Q: What does r2SCAN+U+rVV10 give for the (021) surface of La4SnO8 [C2/m]?
A: The IP is 5.40 eV.

Task: estimate the DFT (r2SCAN) result for triclinic CsSb2S4 [P-1].
Answer: net magnetization 0.00 μB/atom

Q: What does DFT (r2SCAN) give for trigonal Ni2CaLiGe2 [P-3m1]?
A: The density ρ is 5.32 g/cm3, the decomposition energy (negative if stable) is -22 meV/atom, the cohesive energy per atom is 3.98 eV per atom and the DOS at E_F is 0.42 per eV per atom.

Q: What does DFT (r2SCAN) give for the (001) surface plane of CrB-type niobium monoboride?
A: The surface energy per unit area is 3.32 J/m².

Q: What does the study of adsorption in HSE06 (starting from r2SCAN's structures) give for the (201) surface plane of monoclinic Th4C2O [C2/m]?
A: The HSE06 adsorption energy of H is -1.25 eV.

Q: What does DFT (r2SCAN) give for rhombohedral Zn16AuSc2 [R3m]?
A: The average volume per atom is 15.1 Å^3/atom.

Q: What does DFT (r2SCAN) give for Ni21In2P6 [Fm-3m]?
A: The density ρ is 8.23 g/cm3, the decomposition energy (negative if stable) is -15 meV/atom, the cohesive energy per atom is 4.65 eV per atom and the DOS at E_F is 0.39 per eV per atom.

Task: estimate the a hydrogen-like model (on r2SCAN+rVV10's band mass) result for a Rb-on-Ca substitution in anti-K2NiF4-type Bi2Ca4O (remark: a hydrogen-like estimate).
Answer: acceptor ionisation energy (E_A − E_V) 0.01 eV and deepest defect energy level (above the VBM or below the CBM, whichever is closer) 0.01 eV

Q: What does DFT (r2SCAN) give for monoclinic ScTeO3F [P21/m]?
A: The G-modulus is 33 GPa and the modulus of elasticity in tension is 87 GPa.

Q: What does r2SCAN+rVV10 give for hexagonal ZrSb [P63/mmc]?
A: The average volume per atom is 25.3 Å^3/atom.

Q: What does PBE0 give for monoclinic Ti3GeO8 [P2/m]?
A: The calculated E_g is 4.02 eV.

Task: estimate the DFT (r2SCAN) result for the (001) surface plane of tetragonal ZrHf4N4 [I4/m].
Answer: adsorption energy of the undissociated H2 molecule with the r²SCAN meta-GGA -0.19 eV

Task: estimate the DFT (r2SCAN) result for Ca3Cu4 [Immm].
Answer: average volume per atom 21.8 Å^3/atom

Task: estimate the DFT (r2SCAN) result for the (102) surface plane of tetragonal YPbO [P4/nmm] (remark: on (102), next to O and Y).
Answer: energy barrier for dissociating gaseous H2 on the surface (r²SCAN) 0.586 eV, r2SCAN activation energy for dissociation of adsorbed H2 0.70 eV, transition-state energy E_TS for dissociative adsorption of H2 (r²SCAN) 0.59 eV and final-state energy for H2 dissociation onto adjacent sites (r2SCAN) 0.59 eV

Task: estimate the r2SCAN+U result for α-MnMoO4 [C2/m].
Answer: average volume per atom 14.4 Å^3/atom
As measured, it has a volume of 14.23 Å³/atom (diffraction).

Q: What does DFT (r2SCAN) give for hexagonal Ni6LaSi4 [P-6m2]?
A: The formation energy from the elements is -0.61 eV per atom.

Task: estimate the r2SCAN+rVV10 result for perovskite lanthanum titanium trioxide [Pnma].
Answer: maximum on-site magnetic moment 0.54 Bohr magnetons, saturation magnetisation μ_0M_s 0.00 T, modulus of the electron spin polarization P(E_F) 0.00 % and magnetic energy difference ΔE = E_other − E_FM (lowest-energy other order) -14 meV per magnetic atom
When it is measured, the ordered moment is 0.45 μB (orthorhombic, for Ti, 10 K). When LaTiO3 (phase not stated) is measured, the saturation moment per atom is 0.0014 μB (polycrystal, 4.2 K, weak ferromagnet, approximate value).

Task: estimate the DD-RSH-CAM with spin-orbit coupling result for Mg2CdZn2S5 [P1].
Answer: calculated E_g^dir − E_g (DD-RSH-CAM) 0.00 eV

Q: What does DFT (r2SCAN) give for the (011) surface plane of orthorhombic Au2GeO3 [P212121]?
A: The IP is 6.57 eV.

Task: estimate the DFT (r2SCAN) result for a neutral Se vacancy in K4As2Se5 [P21/c].
Answer: total magnetic moment change ΔM upon vacancy formation 0.00 Bohr magnetons

Q: What does hybrid DFT (HSE06) give for rhombohedral BiGdS3 [R3c]?
A: The calculated E_g is 2.38 eV.

Task: estimate the r2SCAN+rVV10 result for the neutral Ti vacancy in tetragonal TiPbO4 [P4/n] (Ti-rich chemical potentials).
Answer: formation energy 12.80 eV

Task: estimate the r2SCAN+rVV10 result for V5As3 [Pnma].
Answer: bulk modulus K 97 GPa

Q: What does r2SCAN+rVV10 give for orthorhombic IrNiMg [Imma]?
A: The net magnetization is 0.00 μB/atom.